{"compound": "(11-20) MgSiN2 surface", "space_group": "P3m1", "system": "9.3 Å slab", "method": "DFT-PBEsol", "electron affinity [eV]": 3.00}
{"compound": "(001) cubic TiC surface", "system": "4.3 Å slab", "method": "PW91", "remark": "doubtful: it includes the strain energy of another functional's geometry", "specific surface energy [J m⁻²]": 1.74, "lab value": "TiC (Fm-3m): mean surface energy = 1.19 J/m² (polycrystal)"}
{"compound": "BiSb3Se2Te4", "space_group": "Pm", "system": "two-dimensional crystal, 2L", "method": "PBE+D3(BJ)", "remark": "doubtful", "valence band maximum below the vacuum level [eV]": 4.53}
{"compound": "rock-salt GaN", "space_group": "Fm-3m", "method": "DFT-PBEsol", "atomic volume [Å³ per atom]": 9.4, "lab value": "GaN (P63mc): volume = 11.52 Å³/atom (diffraction)"}
{"compound": "(001) ZrS2 surface", "space_group": "P21/c", "system": "9.3 Å slab", "method": "DFT-r2SCAN", "remark": "doubtful: it includes the strain energy of another functional's geometry", "specific surface energy [J m⁻²]": 0.92}
{"compound": "Ni", "system": "(0001) thin film, ~10 Å thick, outermost Ni replaced by Cu", "method": "vdW-DF2", "average DOS within approximately ±0.2 eV of the Fermi level [states/eV per atom]": 1.214, "electron spin polarization in an energy window around EF [%]": -70.64, "maximum site-projected spin moment [Bohr magnetons]": 0.636}
{"compound": "ordered In0.6Ga0.2Al0.2P0.8As0.2", "space_group": "Cm", "method": "DFT (LDA)", "remark": "doubtful: it includes the strain energy of another functional's geometry", "energy of mixing ΔE_mix (reference states: Ga4AlP4As and In4AlP4As, both in space group Cm) [meV/atom]": 6.903}
{"compound": "demicheleite-(Br) (BiSBr)", "space_group": "Pnma", "system": "Pb substituting for Bi, 1 in 8", "method": "PBE+D3(BJ)", "ΔE_sub [eV]": 0.90}
{"compound": "GeSi2N4", "space_group": "Pm", "method": "r2SCAN+rVV10", "theoretical electronic band gap [eV]": 4.24}
{"compound": "ScCd3", "space_group": "P63/mmc", "method": "WC", "average DOS within approximately ±0.2 eV of the Fermi level [states/eV per atom]": 0.607}
{"compound": "Lu2O3", "system": "(0001) thin film, ~12 Å thick, outermost O replaced by S", "method": "WC", "electron affinity [eV]": 4.98}
{"compound": "PbSnSSe", "space_group": "R3m", "system": "(11-20) surface, 6.4 Å film", "method": "DFT (LDA)", "electron affinity [eV]": 4.11}
{"compound": "Mo5As4", "space_group": "I4/m", "method": "DFT-PBE", "average DOS within approximately ±0.2 eV of the Fermi level [states/eV per atom]": 0.460}
{"compound": "ordered In0.75Ga0.25Sb0.25P0.75", "space_group": "R3m", "method": "PBEsol+D3(BJ)-ATM", "bulk modulus B [GPa]": 67}
{"compound": "Cu3TaSe2S2", "space_group": "Cmm2", "method": "DFT-r2SCAN", "remark": "doubtful: it includes the strain energy of another functional's geometry", "formation energy from the elements [eV atom⁻¹]": -0.67}
{"compound": "B2S2Te", "space_group": "P-3m1", "system": "two-dimensional crystal, 2L", "method": "PBE+D3(BJ)", "E_vac − EF [eV]": 3.67}